monoclinic ordered GaP0.6As0.4 (Cm) was studied in PET-OMat-S (machine-learned potential), where its heat of formation equals -0.38 eV atom⁻¹. Experimentally, TiNiSi (Pnma) has a = 6.148, b = 3.67, c = 7.017 Å (diffraction, on the paper's own axes). E-phase TiNiSi was studied in PBE, where its unit cell dimension a equals 6.161 Å, its lattice constant b equals 3.666 Å, its lattice parameter c equals 7.030 Å, its ρ equals 5.633 g cm⁻³, its nearest-neighbor distance averaged over all atoms equals 2.402 Å and its shortest bond length from Ti to its first coordination sphere equals 2.587 Å.